1. Pb4Bi3Fe2Cr3O16 (Cm, #8): r2SCAN+U theoretical direct band gap 1.56 eV, theoretical SOC-corrected band gap 1.39 eV
2. NdCrOSeS (C2/m, #12): DFT-r2SCAN formation enthalpy -2.2 eV atom⁻¹
3. zinc germanium dinitride (P-4m2, #115): DFT-HSE06 theoretical direct band gap 2.50 eV, theoretical SOC-corrected band gap 2.50 eV [observed: ZnGeN2 (beta-NaFeO2-type orthorhombic, Pna21): band gap 3.4 eV (powder, UV-vis diffuse reflectance)]
4. Ag3SbSe4 (Pmn2_1, #31): DFT-HSE06 magnetization M 0.0 Bohr magnetons per atom
5. PrRu4P12 (Im-3): DFT-r2SCAN (remark: 4f levels left out) theoretical band-gap energy 0.0 eV [observed: optical gap 0.01 eV (skutterudite, approximate, insulating phase below metal-insulator transition near 60 K, optical measurements)]
6. Cu2CdSiTeSe3 (Cm): r2SCAN+rVV10 modulus of rigidity 25 GPa, Young's modulus E 66 GPa
7. Tl2In10Ge3Te19 (C2, #5): DFT-HSE06 theoretical band-gap energy 1.5 eV
8. K2TiMoN4 (1 0 1) surface (Pca2_1, #29): DFT-r2SCAN (remark: may be polar) surface formation energy 1.1 J/m^2
9. Li2Mg12ScAlO16 (21-34) surface (R-3m, #166): DFT-r2SCAN surface formation energy 1.7 J/m^2
10. Fe2NiPd (P4/mmm, #123): DFT-r2SCAN V/N 12 Å³ per atom
11. KBaMgGaS4 (I-4): DFT-r2SCAN magnetization M 0.0 Bohr magnetons per atom
12. LiNdTe5Se (Pmmn, #59): DFT-r2SCAN plasma frequency for light polarized along a 8.58 eV, plasma frequency for light polarized along b 8.91 eV, plasma frequency along the c axis 0.09 eV, average in-plane plasma frequency (r2SCAN) 8.75 eV
13. cinnabar-type mercury(II) telluride (11-20) surface: DFT-r2SCAN surface formation energy 0.2 J/m^2
14. Ba7Zr6TiO21 (R-3, #148): DFT-r2SCAN V/N 15 Å³ per atom
15. ZnSnSe3 (I-42d, #122): r2SCAN+rVV10 V/N 27 Å³ per atom
16. NaBa4Al2B8O18Cl3 (P4_2nm, #102): DFT-r2SCAN bulk modulus K 62 GPa